In the lab, AlCu (C2/m) shows a formation enthalpy of -9.5 kcal/mol, or -0.206 eV/atom (298 K).
Task: estimate the WC result for AlCu (Pmmn, No. 59) (remark: doubtful: it includes the strain energy of another functional's geometry).
Answer: E_form -0.16 eV per atom

Q: What does PET-OMAD-S (machine-learned potential) give for zinc blende ZnS ((001) plane strained biaxially by -2%)?
A: The E(ε) − E(0) is 4.520 meV/atom and the mean in-plane stress σ∥ (positive = tensile) is -1.925 GPa.

As measured, unstrained SiC (β (3C), F-43m) has a thermal conductivity of 490 W/(m K) (single crystal, 300 K).
Task: estimate the PET-MAD-S 1.6 (machine-learned potential) result for 3C-SiC (F-43m, No. 216) (uniaxial [110] strain of +0.8%).
Answer: orientation-averaged phonon thermal conductivity at 300 K 459.6 W/(m·K) and κl,avg (300 K, no isotope scattering) 522.5 W/(m·K)

Experimentally, Sn (alpha-Sn, diamond structure, Fd-3m) has a highest zone-centre phonon of 197 cm⁻¹ (film, Raman spectroscopy).
Q: What does PET-OMat-S (machine-learned potential) give for alpha-Sn (Fd-3m, No. 227) (uniaxial [111] strain of +2%) (remark: without LO-TO splitting)?
A: The highest Γ-point phonon frequency is 176 cm-1.

Q: What does PBEsol give for TaWN (P3m1, No. 156)?
A: The direction-averaged ρλ is 6.327 10⁻¹⁶ Ω m², the ρλ perpendicular to the c-axis is 6.902 10⁻¹⁶ Ω m², the ρλ along the c-axis is 5.423 10⁻¹⁶ Ω m², the Poisson's ratio νH in the Hill approximation is 0.350, the longitudinal wave speed cL in a polycrystal is 5.242 km/s and the polycrystalline transverse sound velocity is 2.517 km/s.

Task: estimate the PBEsol result for Li2PtIn (F-43m).
Answer: DOS near EF (about ±0.2 eV) 0.348 states/eV per atom, Fermi velocity averaged over the Fermi surface 8.956 10⁵ m/s, Hill-averaged shear modulus GH 24.31 GPa, Hill Young's modulus EH 66.40 GPa, stiffness matrix element C11 93.24 GPa and stiffness matrix element C12 77.05 GPa

Task: estimate the PBEsol result for SnSi3 (P3m1, No. 156) ((0001) plane strained biaxially by -1.6%).
Answer: Hill-averaged shear modulus GH 39.88 GPa, Hill Young's modulus EH 102.9 GPa, stiffness matrix element C11 135.8 GPa, stiffness matrix element C12 64.24 GPa, stiffness matrix element C13 40.09 GPa and stiffness matrix element C33 174.8 GPa

Q: What does BLYP give for rhombohedral AlF3 ((0001) plane strained biaxially by +1.5%) (remark: doubtful)?
A: The E(ε) − E(0) is 1.746 meV/atom and the mean in-plane stress σ∥ (positive = tensile) is 2.042 GPa.

Task: estimate the PBEsol result for MgCu2-type ZrW2.
Answer: Poisson's ratio νH in the Hill approximation 0.325, longitudinal wave speed cL in a polycrystal 4.992 km/s, polycrystalline transverse sound velocity 2.540 km/s and Debye temperature (elastic) 322.4 K

Task: estimate the optB88-vdW result for W3Ta2 (R-3m, No. 166).
Answer: DOS near EF (about ±0.2 eV) 0.413 states/eV per atom

Task: estimate the r2SCAN result for NbCu (P6_3/mmc, No. 194) (remark: doubtful).
Answer: DOS near EF (about ±0.2 eV) 0.526 states/eV per atom

Experiment gives Nb2AlC (P63/mmc) a resistivity of 39 μΩ cm (211 MAX phase, 300 K) and a resistivity of 39 μΩ cm (295 K).
Q: What does PBEsol give for Nb2AlC MAX phase (P63/mmc)?
A: The phonon contribution to the basal-plane electrical resistivity at 300 K is 11.99 μΩ-cm, the 300 K lattice-scattering resistivity along c is 56.50 μΩ-cm, the λ is 0.358 and the electron mean free path at 300 K is 8.912 nm.

Task: estimate the PBEsol result for Al3P2As (I-4m2, No. 119).
Answer: E_form -0.52 eV per atom

Q: What does r2SCAN give for WSiC2 (P3m1)?
A: The atomic volume is 11.6 A^3/atom.

Task: estimate the MACE-MPA-0 (machine-learned potential) result for rock salt LaSb.
Answer: Hill-averaged shear modulus GH 31.46 GPa, Hill Young's modulus EH 77.94 GPa, stiffness matrix element C11 118.9 GPa, stiffness matrix element C12 15.11 GPa, stiffness matrix element C44 22.22 GPa and Poisson's ratio νH in the Hill approximation 0.239

Q: What does PET-OMat-S (machine-learned potential) give for BeCdSSe (P3m1, No. 156)?
A: The Hill-averaged shear modulus GH is 22.90 GPa, the Hill Young's modulus EH is 60.58 GPa, the stiffness matrix element C11 is 74.34 GPa, the stiffness matrix element C12 is 41.95 GPa, the stiffness matrix element C13 is 37.83 GPa and the stiffness matrix element C33 is 146.2 GPa.